Relaxed structures from a DFT study of Cd on Hf's site in HfS2 (P-3m1)

They can include metastable forms and reference structures, such as a clean host or a free molecule. Learned potentials proposed many of the starting structures, and made any amorphous part.

A periodic cell (CdHf17S36, charge -1, net moment 1 μB), relaxed in DD-RSH-CAM with forces of up to 0.13 eV/Å left:
54
Lattice="10.8913 0 0 5.4457 9.4321 0 0 0 11.7602" pbc="T T T"
Cd 0.045 0.018 0.015
Hf 9.098 3.144 0.047
Hf 9.04 9.413 0.025
Hf 12.671 3.126 0.06
S 7.25 2.088 1.44
S 5.442 5.239 1.408
S 9.082 5.269 1.434
S 12.744 5.294 1.419
S 14.452 8.337 1.421
S 10.93 8.384 1.423
S 3.634 2.087 1.461
S 10.891 2.242 1.53
S 7.372 8.301 1.492
S 5.448 1.046 4.433
S 9.076 1.048 4.435
S 1.817 1.05 4.438
S 3.629 4.194 4.431
S 7.262 4.19 4.434
S 10.895 4.197 4.443
S 5.445 7.337 4.436
S 9.082 7.336 4.442
S 12.708 7.337 4.433
Hf 0.001 0.001 5.873
Hf 3.632 0.003 5.873
Hf 7.262 0 5.871
Hf 1.819 3.145 5.874
Hf 5.443 3.143 5.866
Hf 9.08 3.142 5.872
Hf 3.631 6.287 5.871
Hf 7.261 6.288 5.872
Hf 10.896 6.289 5.88
S 3.632 2.097 7.311
S 7.258 2.097 7.305
S 10.894 2.097 7.309
S 5.445 5.236 7.304
S 9.077 5.24 7.31
S 12.712 5.239 7.313
S 7.263 8.384 7.307
S 10.894 8.387 7.311
S 14.522 8.382 7.307
S 5.468 7.224 10.241
S 1.901 1.103 10.299
S 5.418 1.052 10.308
S 9.012 1.112 10.291
S 3.614 4.143 10.309
S 7.272 4.163 10.319
S 10.895 4.188 10.33
S 9.09 7.341 10.302
S 12.704 7.343 10.271
Hf 3.678 6.277 11.644
Hf 7.274 0.032 11.688
Hf 7.257 6.293 11.717
Hf 5.434 3.13 11.75
Hf 10.917 6.301 11.752
